Simulation summary

In experiments on Ti5Si4 (P41212), the Young's modulus is 241 GPa (polycrystal, nanoindentation at 50 mN). According to DFT (r2SCAN), orthorhombic Ti5Si4 [Pnma] has a rigidity modulus of 102 GPa and an E of 249 GPa. At the r²SCAN+rVV10 level, Cu6InGe [Pmm2] shows a rigidity modulus of 49 GPa and an E of 131 GPa. At the DFT (r2SCAN) level, tetragonal Ni6Ca2P5 [I4/mmm] shows a rigidity modulus of 78 GPa and an E of 198 GPa. At the DFT (r2SCAN) level, Y5Ge3 [P63/mcm] shows a rigidity modulus of 56 GPa and an E of 133 GPa. At the DFT (r2SCAN) level, MnNi5 [Cmmm] shows a rigidity modulus of 100 GPa and an E of 257 GPa. According to DFT (r2SCAN), CaCu6Ge2 [Cmcm] has a rigidity modulus of 30 GPa and an E of 81 GPa. According to DFT (r2SCAN), Heusler TiFe2Si has a rigidity modulus of 171 GPa and an E of 419 GPa. At the DFT (r2SCAN) level, NASICON-type AgHf2P3O12 shows a rigidity modulus of 50 GPa and an E of 132 GPa. At the DFT (r2SCAN) level, monoclinic ZrSc4O [C2/c] shows a rigidity modulus of 48 GPa and an E of 120 GPa. According to DFT (r2SCAN), Na2Sr6Ni [Fm-3m] has a rigidity modulus of 7 GPa and an E of 18 GPa. At the DFT (r2SCAN) level, Mn2Fe3Al3 [Immm] shows a rigidity modulus of 45 GPa and an E of 119 GPa. According to DFT (r2SCAN), orthorhombic GaAuSr [Imm2] has a rigidity modulus of 23 GPa and an E of 61 GPa. At the DFT (r2SCAN) level, tetragonal Al4CuCa2Ge2 [I4/mmm] shows a rigidity modulus of 44 GPa and an E of 109 GPa. According to DFT (r2SCAN), cubic indium germanate [Fd-3m] has a rigidity modulus of 98 GPa and an E of 257 GPa. According to DFT (r2SCAN), monoclinic Au2LaCa3 [P21/m] has a rigidity modulus of 13 GPa and an E of 36 GPa. Experiment gives Mo2N (fcc, Fm-3m) a Young's modulus of 401 GPa (film, nanoindentation). At the DFT (r2SCAN) level, β-dimolybdenum nitride shows a rigidity modulus of 94 GPa and an E of 257 GPa. According to DFT (r2SCAN), cubic TiCa6O8 [Fm-3m] has a rigidity modulus of 78 GPa and an E of 190 GPa. At the DFT (r2SCAN) level, orthorhombic VTi3C4 [Cmmm] shows a rigidity modulus of 207 GPa and an E of 498 GPa. According to DFT (r2SCAN), Sc6SeO12 [R-3] has a rigidity modulus of 87 GPa and an E of 225 GPa. According to DFT (r2SCAN), orthorhombic Sc7SiS5 [Cmcm] has a rigidity modulus of 56 GPa and an E of 141 GPa. According to DFT (r2SCAN), orthorhombic Fe4LuGe2 [Pnnm] has a rigidity modulus of 66 GPa and an E of 168 GPa. According to DFT (r2SCAN), ZrRhGe [Pnma] has a rigidity modulus of 87 GPa and an E of 224 GPa. According to DFT (r2SCAN), orthorhombic Ga2SrAs2O7 [Pnma] has a rigidity modulus of 21 GPa and an E of 56 GPa. According to DFT (r2SCAN), tetragonal Ga2Sc4O [I4/mmm] has a rigidity modulus of 60 GPa and an E of 149 GPa. At the DFT (r2SCAN) level, orthorhombic Ga5Zr3 [Cmcm] shows a rigidity modulus of 60 GPa and an E of 155 GPa. At the DFT (r2SCAN) level, InZr3C2 MAX phase shows a rigidity modulus of 104 GPa and an E of 252 GPa. According to DFT (r2SCAN), trirutile-type nickel antimonate has a rigidity modulus of 102 GPa and an E of 263 GPa. At the DFT (r2SCAN) level, cubic Ga6FeDy2 [Fm-3m] shows a rigidity modulus of 33 GPa and an E of 89 GPa. According to DFT (r2SCAN), tetragonal AlPt3 [P4/mbm] has a rigidity modulus of 84 GPa and an E of 225 GPa. At the DFT (r2SCAN) level, orthorhombic Sn3Co2Fe [Pmma] shows a rigidity modulus of 53 GPa and an E of 135 GPa. When Ba2YNbO6 (Fm-3m) is measured, the Young's modulus is 217 GPa (nanoindentation). At the DFT (r2SCAN) level, double perovskite BYNO shows a rigidity modulus of 85 GPa and an E of 214 GPa. According to DFT (r2SCAN), cubic Ti8ON7 [Fm-3m] has a rigidity modulus of 186 GPa and an E of 458 GPa.